Simulation summary

At the rVV10 level, ZrSSe (P2$_{1}$/m, #11) (biaxial ε$_{∥}$ = -0.75%, (100) plane) (remark: without LO-TO splitting) shows a highest Γ-point phonon frequency of 305 cm⁻¹.
At the r2SCAN level, ordered CsGeBr$_{0.5}$Cl$_{2.5}$ (Cm, #8) (remark: without LO-TO splitting) shows a highest Γ-point phonon frequency of 321 cm⁻¹.
At the r2SCAN+D3(BJ) level, InSiS$_{3}$ (P$\bar{3}$1m, #162) (biaxial ε$_{∥}$ = -1%, (0001) plane) (remark: without LO-TO splitting) shows a highest Γ-point phonon frequency of 593 cm⁻¹.
According to r2SCAN, wakefieldite (YVO$_{4}$) (-4.5% biaxial strain parallel to (001), zero out-of-plane strain) (remark: without LO-TO splitting) has a highest Γ-point phonon frequency of 1001 cm⁻¹. When unstrained YVO4 (I41/amd) is measured, the highest zone-centre phonon is 891.1 cm⁻¹ (Raman).
At the MACE-MPA-0 (machine-learned potential) level, CoCuSn$_{4}$ (P4/mmm, #123) (remark: without LO-TO splitting) shows a highest Γ-point phonon frequency of 170 cm⁻¹.
At the PBEsol level, rutile SnO$_{2}$ (-4.5% uniaxial deformation along [110]) (remark: without LO-TO splitting) shows a highest Γ-point phonon frequency of 794 cm⁻¹. Experiment gives unstrained SnO2 (rutile, P42/mnm) a highest zone-centre phonon of 779.2 cm⁻¹ (powder, Raman).
According to HSE06, wurtzite Si$_{0.5}$Ge$_{0.5}$ (under an applied pressure of 4 GPa) (remark: without LO-TO splitting) has a highest Γ-point phonon frequency of 437 cm⁻¹. When Si0.5Ge0.5 (diamond-type random alloy, Fd-3m) is measured, the highest zone-centre phonon is 490 cm⁻¹ (film, 300 K, Raman scattering).
According to r2SCAN, ordered Ba$_{0.25}$Sr$_{0.5}$Ca$_{0.25}$Se (Cmmm, #65) (biaxial ε$_{∥}$ = -0.75%, (010) plane) (remark: without LO-TO splitting) has a highest Γ-point phonon frequency of 203 cm⁻¹.
At the PET-OMAD-S (machine-learned potential) level, ordered In$_{0.25}$Ga$_{0.75}$As$_{0.5}$Sb$_{0.5}$ (Amm2, #38) (under an applied pressure of 4 GPa) (remark: without LO-TO splitting) shows a highest Γ-point phonon frequency of 253 cm⁻¹.
According to PBEsol, Mo$_{2}$Al (Cmcm, #63) (remark: without LO-TO splitting) has a highest Γ-point phonon frequency of 356 cm⁻¹.
At the HSE06 level, ScNbO4 (Cmc21) (+2.4% biaxial strain in the (001) plane) (remark: without LO-TO splitting) shows a highest Γ-point phonon frequency of 970 cm⁻¹.
According to HISS+SOC, Y$_{3}$AsTe$_{2}$ (P$\bar{3}$m1, #164) (remark: without LO-TO splitting) has a highest Γ-point phonon frequency of 215 cm⁻¹.
According to PET-OMAD-S+D3(BJ) (machine-learned potential), ordered Ga$_{0.5}$Al$_{0.5}$Se$_{0.5}$S$_{0.5}$ (P3m1, #156) (remark: without LO-TO splitting) has a highest Γ-point phonon frequency of 433 cm⁻¹.
At the PBEsol level, Mg$_{2}$IrPtCu$_{4}$ (I4/mmm, #139) (remark: without LO-TO splitting) shows a highest Γ-point phonon frequency of 336 cm⁻¹.
At the PBEsol level, Fr2KScI6 (#225) (remark: without LO-TO splitting) shows a highest Γ-point phonon frequency of 211 cm⁻¹.
According to r2SCAN, FrAgF$_{5}$ (C2/m, #12) (biaxial ε$_{∥}$ = -1%, (010) plane) (remark: without LO-TO splitting) has a highest Γ-point phonon frequency of 605 cm⁻¹.
According to BLYP, Ba$_{3}$MgO (Pm$\bar{3}$m, #221) (remark: without LO-TO splitting) has a highest Γ-point phonon frequency of 138 cm⁻¹.
At the PBEsol level, PbBiVO5 (P-1) (-0.5% uniaxial strain along [001]) (remark: without LO-TO splitting) shows a highest Γ-point phonon frequency of 853 cm⁻¹.
At the r2SCAN level, MoFe$_{4}$ (I4/m, #87) (remark: doubtful; without LO-TO splitting) shows a highest Γ-point phonon frequency of 308 cm⁻¹.
According to PET-OMAD-S (machine-learned potential), BaRh$_{2}$Sn (R$\bar{3}$m, #166) (-0.75% uniaxial deformation along [0001]) (remark: without LO-TO splitting) has a highest Γ-point phonon frequency of 217 cm⁻¹.
At the r2SCAN level, TaWIr10 (C2/m) (remark: without LO-TO splitting) shows a highest Γ-point phonon frequency of 213 cm⁻¹.
At the PET-OMAD-S (machine-learned potential) level, Cd4HgSe5 (I-4) (remark: without LO-TO splitting) shows a highest Γ-point phonon frequency of 189 cm⁻¹.
According to MACE-MPA-0 (machine-learned potential), KRhSe$_{2}$ (P$\bar{3}$m1, #164) (lattice parameters set to KRhS$_{2}$ values) (remark: without LO-TO splitting) has a highest Γ-point phonon frequency of 238 cm⁻¹.
At the r2SCAN level, TiPt$_{6}$Pd (P4/mmm, #123) (biaxial ε$_{∥}$ = -2%, (001) plane) (remark: without LO-TO splitting) shows a highest Γ-point phonon frequency of 213 cm⁻¹.
According to HISS, RbAlIn$_{2}$I$_{6}$ (R3, #146) (remark: without LO-TO splitting) has a highest Γ-point phonon frequency of 220 cm⁻¹.
According to r2SCAN, Pt$_{2}$NiCuAl$_{2}$ (R3m, #160) ([1$\bar{1}$00], [11$\bar{2}$0] shear strain component = +4.5%) (remark: without LO-TO splitting) has a highest Γ-point phonon frequency of 332 cm⁻¹.
According to PBEsol, ordered Ba$_{2}$Se$_{0.5}$S$_{2.5}$ (Cm, #8) (remark: without LO-TO splitting) has a highest Γ-point phonon frequency of 399 cm⁻¹.
According to r2SCAN, Cu$_{2}$Ag$_{5}$ (C2/m, #12) (remark: without LO-TO splitting) has a highest Γ-point phonon frequency of 177 cm⁻¹.
According to LDA, TiAu$_{2}$Ga (Fm$\bar{3}$m, #225) (remark: without LO-TO splitting) has a highest Γ-point phonon frequency of 170 cm⁻¹.
At the rVV10 level, Sr2TeBr2 (R-3m) (+2.25% uniaxial strain along [0001]) (remark: without LO-TO splitting) shows a highest Γ-point phonon frequency of 157 cm⁻¹.
According to r2SCAN, low-pressure Mg$_{3}$BN$_{3}$ (+1.5% biaxial strain parallel to (0001), zero out-of-plane strain) (remark: without LO-TO splitting) has a highest Γ-point phonon frequency of 1830 cm⁻¹.
At the PBEsol level, SrLaAg$_{2}$As$_{2}$ (P$\bar{3}$m1, #164) (remark: without LO-TO splitting) shows a highest Γ-point phonon frequency of 198 cm⁻¹.